* TiLi2N2 (space group P-3m1, trigonal), +2.4% [1-100] uniaxial strain: r2SCAN mean transverse strain -0.502 %
* YPt2Li (space group I4/mmm): PBEsol (remark: without LO-TO splitting) highest zone-center phonon frequency 389 cm⁻¹
* Mg3BN3 (space group P4/mmm), -2.4% uniaxial strain along [110]: PBEsol lowest optical phonon at the zone centre (negative if imaginary) 138.5 cm⁻¹, mean lattice thermal conductivity at 300 K 16.00 W/(m K), lattice thermal conductivity across the c axis at 300 K 18.40 W/(m K), lattice thermal conductivity along the c axis at 300 K 11.19 W/(m K), mean lattice thermal conductivity at 300 K with a single isotope of each element 16.43 W/(m K)
* Y2MgO4 (space group Imma, orthorhombic): PET-OMAD-S (machine-learned potential) (remark: without LO-TO splitting) highest zone-center phonon frequency 647 cm⁻¹
* Be5MgS2Te4 (space group P3m1, trigonal), -1.5% [0001] uniaxial strain: PBEsol+D3(BJ) energy relative to the unstrained cell 1.999 meV/atom, uniaxial stress, positive in tension -2.072 GPa
* CF5NS2 (space group P-1, triclinic), at a pressure of 2 GPa: MACE-MPA-0+D3(BJ) (machine-learned potential) (remark: without LO-TO splitting) highest zone-center phonon frequency 1909 cm⁻¹
* rock-salt SnTe (space group Fm-3m), -0.75% uniaxial strain along [001]: PET-MAD-S 1.6 (machine-learned potential) volume 32.4 Å³ per atom [expt.: unstrained SnTe (Fm-3m): volume 31.55 Å³/atom (diffraction)]
* AgLi3Te (space group P63/m, hexagonal): r2SCAN formation energy -0.53 eV per atom
* Mo2W2S7Se (space group P3m1, trigonal), -1.5% biaxial strain parallel to (0001): r2SCAN+D3(BJ) lattice constant a 3.135 Å, lattice constant c 25.08 Å, density 6.712 g/cm³, mean distance to the nearest neighbour 2.403 Å, shortest distance from Mo to its first shell of neighbours 2.385 Å, longest distance from Mo to its first shell of neighbours 2.501 Å
* Hg2SbPO4I2 (space group Pm, monoclinic): vdW-DF2 mean electron effective mass 0.86 electron masses
* Ge2SnS4 (space group C2/m, monoclinic): HSE06 (remark: doubtful: it relaxed to a cell whose proportions differ from the given one's by over 8%) volume 22.8 Å³ per atom
* La3O4Br (space group P4/mmm, tetragonal): r2SCAN volume 20.1 Å³ per atom